crystal	space group	case	theory	remark	result	experiment
WSeS	-	2D slab	GFN1-xTB (tight binding)	-	calculated band gap 2.1 eV	-
Zr3Mo3GaSn	#146	-	GGA-PBEsol	-	density of states within about 0.2 eV of the Fermi level 1.119 states/eV per atom	-
PtNi7Si8	#8	-1.5% uniaxial strain parallel to [010]	MACE-MPA-0 (machine-learned potential)	-	volume 12 Å³/atom	-
cubic InN	-	(001) biaxial strain, ε = -4.5%	GGA-PBE	without LO-TO splitting	top optical phonon 485 cm-1	InN (F-43m): highest zone-centre phonon = 457 cm⁻¹ (film, Raman scattering)
ordered Sn0.5Ge0.5O2	#65	(010) biaxial strain, ε = +3%	GGA-PBE	-	lattice constant a 6.723 Å; lattice constant b 6.604 Å; lattice constant c 3.179 Å; density 6.008 g/cm³; mean distance to the nearest neighbour 2.002 Å; shortest distance from O to its first shell of neighbours 1.975 Å	-
Sr3MgHF7	#38	-	GGA-PBEsol	-	energy of formation -3.3 eV/atom	-
H2ZrTeO6	R-3	-	r²SCAN	-	mean electron mass 1.03 m_e	-
Ta3CN2	#38	(010) biaxial strain, ε = +1.5%	GGA-PBEsol	-	volume 12 Å³/atom	-
CeO	#225	-	r²SCAN	-	calculated band gap 0.0 eV	-
Fe2Pb2O7	#46	-	r²SCAN	-	net moment 0.1 μB/atom	-
InAlO3	#155	-	LDA	-	volume 10 Å³/atom	-
InGaAsSb	#25	-	r2SCAN+rVV10	doubtful: it includes the strain energy of another functional's geometry	energy of formation -0.2 eV/atom	-
Nb3WO8	#65	under 6 GPa	r²SCAN	-	density of states within about 0.4 eV of the Fermi level 0.404 states/eV per atom	-
WSTe	-	2D slab	HSE	doubtful	ionization energy 4.7 eV	-
MoC	#194	-	LDA	doubtful: the average over energy may be far from the value at the Fermi level itself, and can even change the other way	density of states within about 0.4 eV of the Fermi level 0.365 states/eV per atom	-
ordered Mg0.5Zn0.5Se	#160	(0001) biaxial strain, ε = +1.5%	PET-MAD-S 1.6 (machine-learned potential)	without LO-TO splitting	top optical phonon 296 cm-1	-
ZnBi2GeO6	#146	-	GGA-PBEsol	-	volume 12 Å³/atom	-
Mn2FePdNi12	#47	-	PET-OMat-S (machine-learned potential)	-	bulk modulus 179 GPa	-
AuIn2Sb2	#15	-	PET-OMat-S (machine-learned potential)	-	bulk modulus 58 GPa	-
Sc3GaAlN5	#160	-	GGA-PBE	-	hole mass (harmonic mean over directions) 0.659 m_e; shear modulus (Hill average) 120.0 GPa; Young's modulus (Hill average) 301.9 GPa; elastic constant C11 414.1 GPa; elastic constant C12 123.6 GPa	-
FePt2Ni3	#123	(001) plane strained biaxially by +2%, remaining dimensions unchanged	GGA-PBEsol	-	calculated band gap 0.0 eV	-
B2 ScAg	Pm-3m	-	r²SCAN	-	density 6.361 g/cm³; mean distance to the nearest neighbour 2.959 Å; lattice constant a 3.417 Å; mean distance from the Sc site to its 8 nearest neighbours 2.959 Å	a = 3.412 Å (experimental lattice constant quoted from earlier work)
HfV	#187	-	GGA-PBEsol	-	lattice constant a 3.032 Å; lattice constant c 4.488 Å; density 10.66 g/cm³; mean distance to the nearest neighbour 2.846 Å; shortest distance from V to its first shell of neighbours 2.846 Å; longest distance from V to its first shell of neighbours 3.032 Å	-
PdNiSi2	#26	-	GGA-PBEsol	-	calculated band gap 0.0 eV	-
Co3SeSn2Te	#160	(10-10) biaxial strain, ε = -3%	GGA-PBEsol	-	calculated band gap 0.0 eV	-
CoCrGe2	#4	-	GGA-PBE	-	energy of formation -0.1 eV/atom	-
Fe3CoB4	#6	-3.6% uniaxial deformation along [010], cell otherwise fixed	GGA-PBEsol	doubtful	energy relative to the unstrained cell 15.69 meV/atom	-
rhombohedral Bi	-	-	PBE+D3	-	volume 36 Å³/atom	volume = 35.07 Å³/atom (78 K, diffraction)
WNbTe4	#187	under 4 GPa	GGA-PBE	-	density of states within about 0.2 eV of the Fermi level 0.563 states/eV per atom	-
In4Ga3N7	#160	-	PET-OMat-S (machine-learned potential)	-	energy of formation -0.1 eV/atom	-
bcc Au	-	-	r²SCAN	-	volume 18 Å³/atom	Au (Fm-3m): volume = 16.96 Å³/atom (diffraction)
Bi2YAlO6	P4/mmm	-	LAK	doubtful: it includes the strain energy of another functional's geometry	energy of formation -2.0 eV/atom	-